DFT results

1. TiCeGe (P4/nmm, #129): PBEsol cell parameter a 4.002 Å, unit cell dimension c 7.739 Å, calculated density 6.983 g/cc, mean nearest-neighbor separation 2.787 Å, minimum distance between any two atoms 2.683 Å; vs measured: a = 4.143, c = 7.96 Å (powder X-ray diffraction)
2. BaGe₃Se₄ (Pm, #6): PBEsol mean atomic volume 25.2 A^3/atom
3. ZrSe₂Br₂ (P1̄, #2): PET-MAD-S 1.6+D3(BJ) (machine-learned potential) E_f -1.43 eV atom⁻¹
4. GaYb(110) surface (Pm3̄m, #221), film thickness 7.5 Å: PET-OMat-S (machine-learned potential) surface energy σ 1.02 J m⁻²
5. Zn₃Hf₂(001) surface (Cmcm, #63), film thickness 8.4 Å: LDA computed E_g 0.00 eV
6. Mn₂SrF₆(101̄1) surface (P3̄1m, #162), film thickness 3.5 Å: r²SCAN net magnetization 1.11 μ_B/atom
7. Cu₂Y₂Te (P6̄m2, #187), Mn dopant on a Cu site (site 2 of 2), Mn doping level: 25%: HISS DOS within ~0.4 eV of E_F 0.408 states/eV per atom, spin polarization P close to the Fermi level -8.53 %, highest spin moment of any atom 4.312 μB
8. V₂Te₉ (C2/c, #15), neutral interstitial F, periodic cell with 44 atoms: HSE06+D3(BJ) (remark: doubtful: the cells may be in different spin or electronic states, so their differences needn't come from the stated change) computed widest DOS gap near the Fermi level E_F 0.435 eV, computed gap between the highest occupied and lowest unoccupied levels 0.435 eV, net spin magnetic moment per cell 7 μB, highest spin moment of any atom 1.832 μB
9. Pt2Al3 (P-3m1), neutral Pt-on-Al antisite (11-fold site), 45-atom cell, Pt-rich: LDA (remark: doubtful: it includes the strain energy of another functional's geometry) formation energy E_f -0.08 eV
10. MgK₂C₂O₆ (R3̄m, #166), B dopant on a C site, on 1 of 8 sublattice sites: r²SCAN substitutional energy -0.83 eV
11. Cs₂IBr₃F₂ (I4mm, #107): PET-MAD-S 1.6 (machine-learned potential) mean atomic volume 35.0 A^3/atom
12. FeNb₈(001) surface (Fmmm, #69), film thickness 20.5 Å: MACE-MPA-0 (machine-learned potential) surface energy σ 2.18 J m⁻²
13. Bi₄Sn₄Rb₃Cs (Cm, #8): PET-OMat-S+D3(BJ) (machine-learned potential) mean atomic volume 41.1 A^3/atom
14. CrAsSe (Pca2₁, #29): r²SCAN cell parameter a 6.119 Å, b-axis length 6.137 Å, unit cell dimension c 6.113 Å
15. BiK₄Sb₃S₄Se₄ (Cm, #8): evGW0@PBEsol computed E_g 1.47 eV
16. CoMg₁₃ (C2/m, #12), neutral Mg vacancy (site 2 of 5), periodic cell with 28 atoms: r²SCAN average nearest-neighbor outward relaxation at the defect site -0.066 Å, maximum displacement of a host atom from its unrelaxed position 0.426 Å
17. cubic MoBaO₃: HSE06 DOS within ~0.4 eV of E_F 0.299 states/eV per atom
18. Al₂NP (P3m1, #156), O dopant on a P site (site 2 of 2), on 1 of 8 sublattice sites: LDA computed gap between the highest occupied and lowest unoccupied levels 0.000 eV
19. L12 Pt3In (Pm-3m), Ir substituting for Pt, 1 in 24: r²SCAN substitutional energy 0.87 eV
20. marcasite-type RuN₂, Br dopant on a N site, on 1 of 16 sublattice sites: HSE06 DOS within ~0.4 eV of E_F 0.141 states/eV per atom
21. Al₂AsSb(010) surface (R3̄m, #166), film thickness 7.6 Å: BEEF-vdW (remark: doubtful: it includes the strain energy of another functional's geometry) surface energy σ 0.57 J m⁻²
22. AuPtCa₄(001) surface (C2/c, #15), film thickness 8.2 Å: HSE06 E_vac − E_F 2.90 eV
23. GaPt₂Zr₂(010) surface (C2/c, #15), film thickness 8.4 Å: r²SCAN E_vac − E_F 3.73 eV
24. FeTiSi (P6̄2m, #189): HSE06 DOS within ~0.4 eV of E_F 0.379 states/eV per atom, spin polarization P close to the Fermi level -31.76 %, highest spin moment of any atom 2.659 μB